First-principles data

With AM05, we obtain for the Ti-Ta-Pt compound TiTa$_{5}$Pt$_{2}$ in P$\bar{4}$m2 a density of electronic states g(E) within roughly 0.4 eV on either side of the Fermi level of 0.808 states/eV per atom.
With RS-DDH, we obtain for a neutral vacancy on the Zr sublattice in sodium magnesium zirconium selenide (Na$_{2}$MgZrSe$_{4}$) in P2/m (32-atom simulation cell) (remark: doubtful: a hybrid seldom loses a moment, so this one has probably kept a false state from its start) a calculated maximum gap around the Fermi energy of 1.547 eV, a total magnetic moment per cell of 0.003 μB and a highest spin moment of any atom of 0.001 μB.
Calculations on Cu2Ni5 in C2/m with DFT-r2SCAN yield a ΔH$_{f}$ of 0.0 eV atom⁻¹.
Calculations on a (001)-oriented Sc3MnC3 surface in Cmcm (thickness t = 4.7 Å) with DFT-r2SCAN yield a surface energy γ of 1.5 J m⁻².
With BEEF-vdW, we obtain for the (0001) surface of La-Pt-Zn compound La$_{2}$Pt$_{6}$Zn in P$\bar{3}$m1 (6.1-Å-thick slab) a density of electronic states g(E) within roughly 0.2 eV on either side of the Fermi level of 0.325 states/eV per atom.
With DFT-PBEsol, we obtain for Cl incorporated on the C sublattice in Ta$_{2}$GaC MAX phase (1 out of 8) a substitutional energy of 4.8 eV.
Calculations on the (100) surface of Ca-Cu-Ga compound Ca$_{2}$Cu$_{2}$Ga in Immm (6.3-Å-thick slab) with DFT-r2SCAN yield a calculated energy band gap of 0.0 eV.
With DFT-PBEsol, we obtain for the (10$\bar{1}$0) surface of V-Cu compound VCu$_{2}$ in P6/mmm (10.7-Å-thick slab) a surface energy γ of 2.7 J m⁻².
With SCAN+rVV10, we obtain for the (10$\bar{1}$0) surface of Hf-Zr compound Hf$_{2}$Zr$_{7}$ in P$\bar{6}$2m (22.4-Å-thick slab) a density of electronic states g(E) within roughly 0.2 eV on either side of the Fermi level of 1.226 states/eV per atom.
Calculations on TiHf5NbC7 in Cm with r2SCAN+SOC yield a density of electronic states g(E) within roughly 0.4 eV on either side of the Fermi level of 0.184 states/eV per atom.
Calculations on palladium nickel platinum silicide (PdNiPtSi$_{2}$) in Pmc2$_{1}$ with mBEEF yield a density of electronic states g(E) within roughly 0.4 eV on either side of the Fermi level of 0.161 states/eV per atom and a mixing energy relative to PdNi$_{2}$Si$_{2}$ and PdPt$_{2}$Si$_{2}$ in the P4/mbm structure of 12.95 meV per atom.
With DFT-HSE06, we obtain for a neutral vacancy on the O sublattice in strontium copper oxide (SrCu$_{3}$O$_{4}$) in P4/mmm (32-atom simulation cell) (remark: doubtful: the run may have ended in a false, metastable or unconverged electronic or spin state) a density of electronic states g(E) within roughly 0.4 eV on either side of the Fermi level of 0.102 states/eV per atom, a DOS spin polarization near E$_{F}$ of -24.20 %, a total magnetic moment per cell of 4.4 μB and a highest spin moment of any atom of 0.729 μB.
Calculations on NpOS in P4/nmm with DFT-PBEsol yield an average volume per atom of 15 Å3/atom. Experimentally, it has a volume of 16.23 Å³/atom (diffraction).
With rev-vdW-DF2, we obtain for zirconium titanium nickel telluride (ZrTiNi$_{4}$Te$_{6}$) in Pm a density of electronic states g(E) within roughly 0.4 eV on either side of the Fermi level of 0.810 states/eV per atom and a mixing energy relative to TiNi$_{2}$Te$_{3}$ and ZrNi$_{2}$Te$_{3}$ in the P21/m structure of 2.777 meV per atom.
With optPBE-vdW, we obtain for the (010) surface of CsMgTlTe2 in C2/m (9.4 Å film) (remark: doubtful: it includes the strain energy of another functional's geometry) a surface energy γ of 0.3 J m⁻².
With DFT-HSE06, we obtain for Nb incorporated on the Cu sublattice in chalcopyrite-type CuPN$_{2}$ (1 out of 10) a substitutional energy of 3.0 eV.